Calculated properties

At the DFT (r2SCAN) level, AlZnAuPd (F-43m) shows a plasma frequency of 8.72 eV, a rms Fermi velocity of 12.9 ×10⁵ m/s and a resistivity times mean free path of 8.36 ×10⁻¹⁶ Ω m². At the DFT (r2SCAN) level, Ba3CoC3N3 (P63/m) shows an energy above hull of 0.0 meV/atom, a cohesive energy of 5.54 eV/atom and a density of 4.43 g/cm³. At the DFT (r2SCAN) level, InZn4Ba2Si3 (P-4m2) shows a plasma frequency of 3.89 eV, a rms Fermi velocity of 7.74 ×10⁵ m/s, a resistivity times mean free path of 28.9 ×10⁻¹⁶ Ω m², a lowest plasma frequency of 1.26 eV, a highest plasma frequency of 4.68 eV and a resistivity times mean free path along best axis of 20.5 ×10⁻¹⁶ Ω m². According to hybrid DFT (HSE06), PbTlCaLi (F-43m) has a computed band gap with spin-orbit coupling of 0.00 eV. According to DFT (r2SCAN), BaZnC2O6 (R-3) has a mean Bader charge (Ba) of 1.70 e, a mean Bader charge (Zn) of 1.49 e, a mean Bader charge (C) of 2.36 e and a mean Bader charge (O) of -1.32 e. At the DFT (r2SCAN) level, Ra3SiO5 (I4/mcm) shows a mean Bader basin volume (Ra) of 26.5 Å³, a mean Bader basin volume (Si) of 2.8 Å³ and a mean Bader basin volume (O) of 16.1 Å³. According to DFT (r2SCAN), MoTa (P4/nmm) has a reflectance (450 nm) of 56 %, a reflectance (550 nm) of 57 %, a reflectance (633 nm) of 58 % and a reflectance (650 nm) of 58 %. According to DFT (r2SCAN), ZnNi2As (P21/c) has a computed band gap of 0.00 eV. According to DFT (r2SCAN), CuYCa2 (P4mm) has a states at the Fermi level per eV per atom of its element (Ca 3d) of 0.39, a states at the Fermi level per eV per atom of its element (Y 4d) of 1.02 and a states at the Fermi level per eV per atom of its element (Cu 3d) of 0.086. At the r2SCAN+rVV10 level, Ag4Sn3Te8 (R-3m) shows a mean Bader basin volume (Ag) of 22.1 Å³, a mean Bader basin volume (Sn) of 21.2 Å³ and a mean Bader basin volume (Te) of 36.9 Å³. According to DFT (r2SCAN), CoSc2Ge3 (Cm) has an interband ε2 (3 eV) of 15 and an interband ε2 (5 eV) of 11. According to r2SCAN+rVV10, Bi3La6TeSe2 (C2/m) has a states at the Fermi level of 0.44 per eV per atom. At the hybrid DFT (HSE06) level, RuO2 (Pbcn) shows a computed band gap of 0.88 eV. Experiment gives RuO2 (P42/mnm) a band gap of 0 eV (a metal, no gap). At the r2SCAN+rVV10 shifted to the HSE06 gap level, C15H12BrN3O (P21) shows a refractive index at 589 nm (nearly perpendicular to the bc plane) of 1.76, a refractive index at 589 nm (along b) of 1.94 and a refractive index at 589 nm (at 8° from c) of 1.95. According to DFT (r2SCAN), LaMg9Zn2 (I41/amd) has a colour CIELAB (L*) of 89, a colour CIELAB (a*) of -1, a colour CIELAB (b*) of 4 and a colour CIELAB (C*) of 4. At the DFT (r2SCAN) level, Pd5Mn2V (Pbam) shows a states at the Fermi level of 0.65 per eV per atom. According to DFT (r2SCAN), Na3PoF (Pm-3m) has a nearest neighbours (Na–F) of 2.37 Å and a nearest neighbours (Na–Po) of 3.36 Å. According to DFT (r2SCAN), Sn3Ti5Se (P63/mcm) has a colour CIELAB (L*) of 74, a colour CIELAB (a*) of 1, a colour CIELAB (b*) of 1 and a colour CIELAB (C*) of 1. At the r2SCAN+rVV10 shifted to the HSE06 gap level, K3USb3Se8 (R-3m) shows a computed onset above band gap of 0.73 eV, an onset of direct absorption at 10 per μm of 2.84 eV, a direct absorption at 589 nm of 0.28 per μm and an efficiency of an ideal solar cell 0.5 μm thick by direct absorption of 13.0 %. According to DFT (r2SCAN), Y2Ga2GeSi (Amm2) has a volume of 20.1 Å³ per atom. At the DFT (r2SCAN) level, Pb2CdUO6 (P21/c) shows an electrons per atom (filled shells, U 6d) of 1.7, a band centre from the valence band top (filled shells, U 6d) of -3.77 eV, an electrons per atom (filled shells, U 5f) of 2.5, a band centre from the valence band top (filled shells, U 5f) of -1.93 eV, an electrons per atom (filled shells, O 2p) of 4.8 and a band centre from the valence band top (filled shells, O 2p) of -2.22 eV. According to r2SCAN+rVV10 shifted to the HSE06 gap, Ba5Bi2OTe (P4/mmm) has a computed onset above band gap of 0.04 eV, an onset of direct absorption at 10 per μm of 1.80 eV, a direct absorption at 589 nm of 20 per μm and an efficiency of an ideal solar cell 0.5 μm thick by direct absorption of 28.8 %. According to DFT (r2SCAN), AuCu4La2Ge3 (P-4m2) has an interband ε2 (3 eV) of 11 and an interband ε2 (5 eV) of 8.2. According to DFT (r2SCAN), Ru5NbHf2B2 (P4/mbm) has an interband ε2 (0.5 eV) of 20, an interband ε2 (0.75 eV) of 11, an interband ε2 (1 eV) of 13, an interband ε2 (1.25 eV) of 15, an interband ε2 (1.5 eV) of 20 and an interband ε2 (2 eV) of 30.